compound	space group	theory	remark	formation energy per atom [eV/atom]	lab value
MgTaF<sub>6</sub>	Fm-3m, no. 225	DFT-r2SCAN	-	-3.40	-
FeCu<sub>2</sub>Zn<sub>4</sub>	I4/mmm, no. 139	PET-OMat-S (machine-learned potential)	-	0.08	-
Hf2TiN	P63/mmc	DFT-PBEsol	-	-0.91	-
TiNb<sub>2</sub>N	P4/nmm, no. 129	DFT-PBEsol	-	-0.86	-
CsRbLi<sub>4</sub>I<sub>6</sub>	C2/m, no. 12	SOGGA	doubtful: it includes the strain energy of another functional's geometry	-1.42	-
TiMoCu	P4/nmm, no. 129	DFT-PBEsol	-	-0.17	-
LuYTa2O8	P2	DFT-PBEsol	-	-3.32	-
Ca<sub>2</sub>V<sub>2</sub>O<sub>7</sub>	P-1, no. 2	DFT-r2SCAN	-	-3.02	formation enthalpy = -3083 kJ/mol, or -2.905 eV/atom (298 K, Kubaschewski's thermochemical tables)